First-principles data

[PET-OMAD-S (machine-learned potential)] rock-salt CsF in Fm-3m: Voigt–Reuss–Hill shear modulus = 11.07 GPa, E_Hill = 29.07 GPa, single-crystal elastic constant C11 = 47.88 GPa, single-crystal elastic constant C12 = 14.83 GPa, single-crystal elastic constant C44 = 8.42 GPa, isotropic Poisson ratio (VRH) = 0.313 [observed: shear modulus = 9.61 GPa (NaCl structure, polycrystal, 298 K, Voigt-Reuss-Hill average of single-crystal constants, from single-crystal elastic constants), Young's modulus = 25.41 GPa (NaCl structure, polycrystal, 298 K, Voigt-Reuss-Hill average of single-crystal constants, from single-crystal elastic constants), C11 = 50.8 GPa (300 K), C12 = 13.8 GPa (NaCl structure, single crystal, 298 K, adiabatic, ultrasonic), C44 = 7.75 GPa (300 K), Poisson's ratio = 0.318 (Voigt-Reuss-Hill average of Haussühl's measured elastic constants)]
[RPBE] hexagonal LaCl₃ in P6₃/m: Voigt–Reuss–Hill shear modulus = 13.71 GPa, E_Hill = 35.48 GPa, single-crystal elastic constant C11 = 39.41 GPa, single-crystal elastic constant C12 = 16.39 GPa, single-crystal elastic constant C13 = 25.05 GPa